{"compound": "hafnon (HfSiO4)", "system": "-0.5% (001) biaxial strain", "method": "r²SCAN", "cell volume per atom [Å^3/atom]": 10.6, "lab value": "unstrained HfSiO4 (I41/amd): volume = 10.73 Å³/atom (diffraction)"}
{"compound": "Al3 Ca3 Nb1 O14 Sn2", "space_group": "#150", "method": "r²SCAN", "mass density [g/cm3]": 4.264, "average nearest-neighbour interatomic distance [Å]": 1.900, "cell parameter a [Å]": 8.201, "cell length c [Å]": 5.052, "mean distance between the tin site and the 4 closest atoms [Å]": 1.946}
{"compound": "Ga1 Lu1 O3", "space_group": "#221", "method": "HSE06", "E_f [eV/atom]": -2.48}
{"compound": "Ni1 Pt2", "space_group": "#12", "method": "r²SCAN", "mass density [g/cm3]": 17.75, "average nearest-neighbour interatomic distance [Å]": 2.659, "cell parameter a [Å]": 8.468, "b-axis lattice constant [Å]": 3.844, "cell length c [Å]": 5.410, "conventional unit cell angle β [deg]": 107.4}
{"compound": "O8 Pb3 Sr2", "space_group": "#12", "method": "PBEsol", "remark": "doubtful", "directionally averaged hole effective mass (harmonic mean) [m_0]": 4.437}
{"compound": "Cu3 O5 Sr2", "space_group": "#65", "method": "PET-OMat-S (machine-learned potential)", "cell volume per atom [Å^3/atom]": 13.6}
{"compound": "GaOBr", "space_group": "Pmmn", "method": "HSE06+D3(BJ)", "remark": "doubtful", "directionally averaged hole effective mass (harmonic mean) [m_0]": 1.204}
{"compound": "As1 O6 Sr1 Ta1", "space_group": "#149", "method": "r²SCAN", "cell volume per atom [Å^3/atom]": 13.6}
{"compound": "Cs3 Er1 O8 V2", "space_group": "#164", "method": "PET-OMat-S (machine-learned potential)", "elastic stiffness coefficient c11 [GPa]": 97.29, "elastic stiffness coefficient c12 [GPa]": 43.39, "elastic stiffness coefficient c13 [GPa]": 29.69, "elastic stiffness coefficient c33 [GPa]": 48.11, "elastic stiffness coefficient c44 [GPa]": 5.21}
{"compound": "W2RhNi8", "space_group": "C2/m", "method": "HSE06", "remark": "doubtful: it includes the strain energy of another functional's geometry", "E_f [eV/atom]": 0.07}
{"compound": "As1 Cu1 N2", "space_group": "#43", "system": "atomic ordering with I-42d symmetry", "method": "Hartree-Fock", "median of the energy distribution of optical transitions [eV]": 16.73}
{"compound": "Mn1 Pd3 Zn4", "space_group": "#123", "system": "-1% (001) biaxial strain", "method": "r²SCAN", "magnetic moment per atom [μB per atom]": 0.40}